First-principles data

When cubic LuRh (space group No. 221) is calculated with r2SCAN, the G is 56 GPa and the Young's modulus E is 148 GPa.
When Co3Al3Cr2O12 (space group R3) is calculated with r2SCAN+U, the G is 145.5 GPa and the Young's modulus E is 363 GPa.
When Te4O11F2 (space group C2) is calculated with r2SCAN, the G is 91 GPa and the Young's modulus E is 217 GPa.
When GdB6 (Pm-3m) is measured, the Young's modulus is 209 GPa (polycrystal, 96.7% dense). We ran r2SCAN on cubic gadolinium hexaboride (GdB6) (space group No. 221) and found that its G is 102.2 GPa and its Young's modulus E is 258 GPa.
We ran r2SCAN on cubic AlNiRhZn (space group No. 216) and found that its G is 45.6 GPa and its Young's modulus E is 127 GPa.
When CsLiHfSe2S (space group Cmcm) is calculated with r2SCAN, the G is 23 GPa and the Young's modulus E is 56 GPa.
We ran r2SCAN on orthorhombic Be3Cr2Si (space group No. 63) and found that its G is 162 GPa and its Young's modulus E is 337 GPa.
We ran r2SCAN+rVV10 on monoclinic potassium dititanate (K2Ti2O5) (space group No. 12) and found that its G is 35 GPa and its Young's modulus E is 89 GPa.